Crystal & Space group & Case & Method & Remark & Result & experiment \\
\hline
ZrHf₂SSe₅ & P3m1 & -0.5% [0001] uniaxial strain & rVV10 & - & theoretical bandgap energy 0.4 eV & - \\
MoNbTe₄ & - & 2D sheet, at the lattice parameters of MoReTe₄ & r²SCAN & - & near-Fermi-level density of states (DOS, window half-width ≈ 0.2 eV) 0.727 states/eV per atom & - \\
In₃GaSe₂S₂ & P3m1 & +1.5% isotropic strain within the (0001) plane & LDA & doubtful: the gap is so narrow that the bands may be inverted & electron band mass 0.17 mₑ & - \\
w-BN & P63mc & -1.6% uniaxial strain along [11-20] & GW (G0W0 from PBE) & - & theoretical lowest direct band-gap energy E_dir 10.25 eV & BN (hexagonal (layered), P63/mmc): smallest direct gap 6.42 eV (film, 300 K, photocurrent excitation spectroscopy) \\
HfGeO4 & P-421m & - & PBEsol & - & ρ_calc 8.018 g/cm^3; ⟨dNN⟩ 1.934 Å; unit-cell parameter a 4.615 Å; cell parameter along the c axis 6.130 Å; average distance from the Ge site to its 6 nearest neighbors 1.923 Å & - \\
Nb & I4/mmm & - & WC & - & near-Fermi-level density of states (DOS, window half-width ≈ 0.4 eV) 1.129 states/eV per atom & - \\
L12 Pd₃Fe & - & - & EAM (force field) & - & Voigt–Reuss–Hill shear modulus 58.64 GPa; Hill-averaged Young's modulus 160.0 GPa; single-crystal elastic constant C11 242.2 GPa; single-crystal elastic constant C12 174.0 GPa; single-crystal elastic constant C44 84.29 GPa; Poisson's ratio from the Hill-averaged bulk and shear moduli 0.364 & C11 206 GPa (L12 ordered (Cu3Au type), 80 K), C44 90 GPa (L12 ordered (Cu3Au type), 80 K) \\
CaPb2AsBi & P3m1 & - & SCAN & - & near-Fermi-level density of states (DOS, window half-width ≈ 0.2 eV) 0.316 states/eV per atom & - \\
SnSi9 & I-4 & - & GFN1-xTB (tight binding) & - & cell volume per atom 23 Å^3/atom & - \\
pyrochlore Bi2Sn2O7 & Fd-3m & - & r²SCAN & - & formation energy -1.6 eV/atom & - \\
InGa2As2Bi & P3m1 & on the lattice of InGa2As2Sb & SCAN & - & theoretical bandgap energy 0.0 eV & - \\
RbFe₂TaO₆ & Imm2 & - & PBE+U & - & formation energy -2.3 eV/atom & - \\